BaP2 [C2/c]; HSE06; calculated band gap: 1.05 eV
Sr2PI [R-3m, no. 166]; DD-RSH-CAM with spin-orbit coupling; calculated band gap: 2.84 eV
Ni3Cs2Se4 [Fmmm, no. 69]; r2SCAN+rVV10; calculated band gap: 0.84 eV
CaCd4O5 [I4/m]; HSE06; calculated band gap: 1.63 eV
NOCl (Tilden's reagent) [Pnma, no. 62]; HSE06; calculated band gap: 3.09 eV
Mn2TaMoO6 [R3]; HSE06; calculated band gap: 2.69 eV
TaSbO4 [Pna21]; r2SCAN; calculated band gap: 3.45 eV [experiment: band gap = 3.7 eV (powder, diffuse reflectance)]
ZnMg3Se4 [Cm, no. 8]; HSEsol; calculated band gap: 3.07 eV
CdKAs [P63/mmc, no. 194]; DD-RSH-CAM with spin-orbit coupling; calculated band gap: 0.56 eV
Ga2AsP [P3m1, no. 156]; HSE06; calculated band gap: 1.61 eV [experiment: Ga2AsP (alloy, F-43m): band gap = 2.0 eV (300 K)]
VAgK2Cl6 [C2/m, no. 12]; HSE06; calculated band gap: 2.60 eV
EuPt5H4 [Cmmm]; r2SCAN; calculated band gap: 0.00 eV
LaRb2SbSe4 [Cm, no. 8]; HSE06; calculated band gap: 1.04 eV
sulvanite Cu3VS4 [P-43m]; HSE06; calculated band gap: 2.04 eV [experiment: band gap = 1.3 eV (infrared absorption edge)]
Si3B4O12 [P1]; PBE; calculated band gap: 6.25 eV
Si2As2H [Pbam, no. 55]; HSE06; calculated band gap: 2.16 eV